crystal, space group, system, experimental value, method, remark, result
hexagonal NbCrPt5, "P6/mmm, no. 191", -, -, r2SCAN, -, ρ_calc 16.45 g/cm^3; decomposition energy ΔE_d (compound minus competing phases) 297 meV/atom; cohesive energy 5.77 eV per atom; total DOS at the Fermi energy 0.50 per eV per atom
orthorhombic ZnSc2S4, "Pnma, no. 62", -, "ZnSc2S4 (Fd-3m): band gap = 2.07 eV (powder, diffuse reflectance)", G0W0 with spin-orbit coupling, -, computed E_g 3.16 eV
Laves phase Ti2Ni3Si, -, -, -, r2SCAN, -, ρ_calc 6.71 g/cm^3; decomposition energy ΔE_d (compound minus competing phases) 19 meV/atom; cohesive energy 5.30 eV per atom; total DOS at the Fermi energy 0.86 per eV per atom
orthorhombic WMn4Fe, "Cmmm, no. 65", -, -, r2SCAN, -, ΔH_f 0.13 eV per atom
tetragonal Ba2SnMo2N4, "P4/mnc, no. 128", -, -, r2SCAN, -, ρ_calc 6.37 g/cm^3; decomposition energy ΔE_d (compound minus competing phases) 30 meV/atom; cohesive energy 4.99 eV per atom; total DOS at the Fermi energy 0.28 per eV per atom
triclinic Al3O5, "P-1, no. 2", -, -, r2SCAN, -, ΔH_f -3.04 eV per atom
orthorhombic Be3B2C, "Pnma, no. 62", -, -, the RPA on formation and cohesion (on r2SCAN's orbitals), -, formation energy in the random phase approximation -0.10 eV per atom; cohesive energy in the random-phase approximation 4.75 eV per atom
Cu4Nb3WO12, R-3, -, -, r2SCAN, -, ρ_calc 6.90 g/cm^3; decomposition energy ΔE_d (compound minus competing phases) 125 meV/atom; cohesive energy 5.82 eV per atom; total DOS at the Fermi energy 0.21 per eV per atom
TaSb7Se13, R3m, -, -, r2SCAN+rVV10, -, computed E_g 0.85 eV
K2VO(SeO4)2, Cc, -, -, r2SCAN+U+rVV10, -, computed E_g 2.92 eV
hexagonal HfVO3, "P63/mmc, no. 194", -, -, r2SCAN+U, -, maximum atomic magnetic moment μ_max 2.22 μB; spontaneous magnetization 0.51 T; abs((N_↑ − N_↓)/(N_↑ + N_↓)) at E_F 78 %; energy by which FM order is favored over the best competing order 14 meV per magnetic atom
cubic ordered Mg0.125Zn0.875Co2S4, "P-43m, no. 215", "(210) slab, ISPIN = 1", -, r2SCAN, may be polar, E_surf 1.15 J m-2
cubic Cs2TlFeF6, "Fm-3m, no. 225", -, -, r2SCAN+U, -, magnetic moment 0.00 μB/atom
trigonal SbSI (antimony sulfoiodide), "P3m1, no. 156", -, -, optB86b-vdW, -, magnetic moment 0.00 μB/atom
orthorhombic Mo2O5 (molybdenum pentoxide), "Cccm, no. 66", -, -, r2SCAN+U, -, volume 19.6 Å³/atom
orthorhombic BiNbO3, "Pmma, no. 51", -, -, r2SCAN+rVV10, -, ρ_calc 7.04 g/cm^3; decomposition energy ΔE_d (compound minus competing phases) 141 meV/atom; cohesive energy 5.74 eV per atom; total DOS at the Fermi energy 0.09 per eV per atom
tetragonal NbV7O8, "I-42m, no. 121", -, -, HSE06, -, ΔH_f -2.30 eV per atom
hexagonal RbNbO3 (rubidium niobate), "P63/mmc, no. 194", -, -, r2SCAN, -, ρ_calc 5.05 g/cm^3; cohesive energy 5.78 eV per atom
Y2O2Se, I4/mmm, (103) surface, -, r2SCAN+rVV10, -, E_surf 1.04 J m-2
tetragonal NbV2O3, "P4/mmm, no. 123", -, -, r2SCAN, -, rigidity modulus 134 GPa; tensile modulus 336 GPa
tetragonal LuCo, "I41/amd, no. 141", -, -, r2SCAN, -, maximum atomic magnetic moment μ_max 1.31 μB; spontaneous magnetization 0.00 T; abs((N_↑ − N_↓)/(N_↑ + N_↓)) at E_F 0.00 %; energy by which FM order is favored over the best competing order -65 meV per magnetic atom
monoclinic V3As2O9, "P21, no. 4", -, -, r2SCAN+U, -, rigidity modulus 34 GPa; tensile modulus 82 GPa
monoclinic BaCoGaN2, "C2/c, no. 15", -, -, r2SCAN, -, magnetic moment 0.00 μB/atom
orthorhombic K2CuBi, "Cmcm, no. 63", -, -, r2SCAN, -, ΔH_f -0.31 eV per atom
monoclinic Mg2VSe4F, "Pm, no. 6", -, -, r2SCAN+rVV10, the magnetic order is undecided, maximum atomic magnetic moment μ_max 2.02 μB; spontaneous magnetization 0.13 T; abs((N_↑ − N_↓)/(N_↑ + N_↓)) at E_F 100 %; energy by which FM order is favored over the best competing order 0.0 meV per magnetic atom
orthorhombic Li2BiIO5, "P212121, no. 19", -, -, r2SCAN, -, magnetic moment 0.00 μB/atom
orthorhombic Ca2La3Ge5, "Cmcm, no. 63", -, -, r2SCAN, -, volume 26.2 Å³/atom
Cs4SiTe4, P-43m, -, -, HSE06, -, computed E_g 2.28 eV
tetragonal Ti4Cr2InGe, "P-4m2, no. 115", -, -, r2SCAN, -, magnetic moment 0.11 μB/atom
monoclinic Cu4MoO5, "C2/m, no. 12", -, -, r2SCAN, -, magnetic moment 0.00 μB/atom
tetragonal Zn2O, "P-4m2, no. 115", -, -, r2SCAN, -, magnetic moment 0.00 μB/atom
monoclinic In2O3 (indium oxide), "P21/c, no. 14", -, -, r2SCAN, -, magnetic moment 0.00 μB/atom